{"formula": "O5S2Sm2Ti2", "sg": "I4/mmm", "case": "structure relaxed at the r²SCAN level", "xc": "CAM-B3LYP", "remark": "4f levels left out", "theoretical band gap [eV]": 4.73, "expt.": "band gap = 2.13 eV"}
{"formula": "wolframite indium niobate", "xc": "r²SCAN+rVV10", "volume [Å³ per atom]": 12.0, "expt.": "volume = 11.96 Å³/atom (diffraction)"}
{"formula": "CZTSe", "sg": "I-42m", "xc": "DFT-PBE", "remark": "the same as without the splitting, since it is a metal in PBE", "highest phonon at Γ with LO-TO splitting [cm⁻¹]": 213}
{"formula": "zinc-blende boron antimonide", "xc": "HSEsol", "theoretical least direct gap [eV]": 3.68}
{"formula": "Ag5CsTe3", "sg": "P4_2/mnm", "xc": "vdW-DF2", "formation energy [eV per atom]": -0.31}
{"formula": "kesterite Cu2ZnGeS4", "sg": "I-4", "xc": "PBE0", "theoretical band gap [eV]": 2.69, "expt.": "band gap = 2.25 eV (single crystal, spectroscopic ellipsometry at room temperature)"}
{"formula": "half-Heusler NiSbTi", "xc": "optB86b-vdW", "formation energy [eV per atom]": -0.50}
{"formula": "orthorhombic silver chromate", "xc": "DFT-r2SCAN", "volume [Å³ per atom]": 13.7, "expt.": "volume = 13.99 Å³/atom (diffraction)"}